DFT results

Compound; Space group; Case; Method; Volume [Å³/atom]; measured
C7H8N4S; P21, no. 4; -; r2SCAN+D3(BJ); 10.0; volume 10.49 Å³/atom (296 K, diffraction)
In5P2As3; I-4m2, no. 119; +1.6% (110) biaxial strain; SOGGA11; 28.2; -
Cu2HgGeTe4; Ama2, no. 40; -; r2SCAN; 29.0; -
BTl3Al3Sb7; R3m, no. 160; -; SevenNet-l3i5 (machine-learned potential); 31.4; -
PbHg2ZnTe4; R3m, no. 160; -; WC; 34.8; -
ZnS; P3m1; +2% biaxial strain in the (10-10) plane; r2SCAN; 20.0; unstrained ZnS (8-layer polytype, P63mc): volume 19.71 Å³/atom (diffraction)
In2Al3AsSb4; R3m, no. 160; -; PBEsol; 30.0; -
Y4Au3Zn; P4/mmm, no. 123; -2% (001) biaxial strain; r2SCAN; 22.5; -